First-principles data

PET-OMat-S (machine-learned potential) predicts that Mo3Pt5 [Pmm2] (uniaxial strain ε = +1.2% along [100]) has a volume of 15.6 Å³ per atom.
MACE-MPA-0 (machine-learned potential) predicts that Co4CuIn [F-43m] has a volume of 13.0 Å³ per atom.
rMS-RPBEl gives ReTiSe4 [Cmmm] a volume of 21.7 Å³ per atom.
PBEsol predicts that Sc5Ge3 [P63/mcm] (+3% (0001) biaxial strain) has a volume of 20.5 Å³ per atom.
PBEsol predicts that SrCuNi2F8 [Cmmm] has a volume of 12.9 Å³ per atom.
r²SCAN predicts that Pb3GeSi10 [R3m] has a volume of 24.0 Å³ per atom.
Experimentally, unstrained Bi (R-3m) has a volume of 35.38 Å³/atom (diffraction). PBEsol predicts that rhombohedral bismuth (uniaxial strain ε = -1.5% along [11-20]) has a volume of 34.3 Å³ per atom.
PET-MAD-S 1.6 (machine-learned potential) gives YSc2Pd3 [P4/mmm] a volume of 19.0 Å³ per atom.
PBEsol predicts that Ru2Al3 [I4/mmm] (+1.5% uniaxial strain along [100]) has a volume of 13.5 Å³ per atom.
rev-vdW-DF2 gives Ca2BaI6 [P-31m] (pressurized to 1 GPa) a volume of 41.1 Å³ per atom.
r²SCAN gives WRuIr2O8 [Cmm2] a volume of 10.9 Å³ per atom.
r²SCAN+D3(BJ) predicts that CI3F3Si [C2/m] has a volume of 29.3 Å³ per atom.
EAM (force field) predicts that Ta5Au [C2/m] (remark: doubtful: it relaxed to a cell whose proportions differ from the given one's by over 8%) has a volume of 18.3 Å³ per atom.
PBEsol gives Co2RuNi2Al5 [P4mm] a volume of 11.9 Å³ per atom.
SOGGA11 gives Ba2Pt2Au2BiAsSn2 [Pm] a volume of 25.0 Å³ per atom.
rev-vdW-DF2 predicts that Sn2PtSe5S [Cm] has a volume of 24.0 Å³ per atom.
PET-MAD-S 1.6 (machine-learned potential) predicts that BaSrNi2Sn2 [Cm] (-0.75% (001) biaxial strain) has a volume of 26.3 Å³ per atom.
r²SCAN gives Ir3Cd7 [Im-3m] (-0.5% (111) biaxial strain) a volume of 21.0 Å³ per atom.
PBEsol predicts that VW2Si6 [Immm] (pressurized to 16 GPa) has a volume of 12.3 Å³ per atom.
PET-OMat-S (machine-learned potential) gives In2Ga3P4Sb [Cm] (uniaxial strain ε = +2.4% along [010]) a volume of 24.9 Å³ per atom.
PBEsol gives ScCsMo2O8 [P-3m1] a volume of 19.6 Å³ per atom.
HSE06 predicts that Au2CdSiSe2Te2 [Fmm2] has a volume of 28.0 Å³ per atom.
PBEsol gives HfFeAl5 [P4/mmm] a volume of 15.9 Å³ per atom.
In experiments on Ni2SiO4 (Fd-3m) at ambient pressure, the volume is 9.30 Å³/atom (296 K, diffraction). r²SCAN gives nickel orthosilicate [Fd-3m] (pressurized to 10 GPa) a volume of 8.9 Å³ per atom.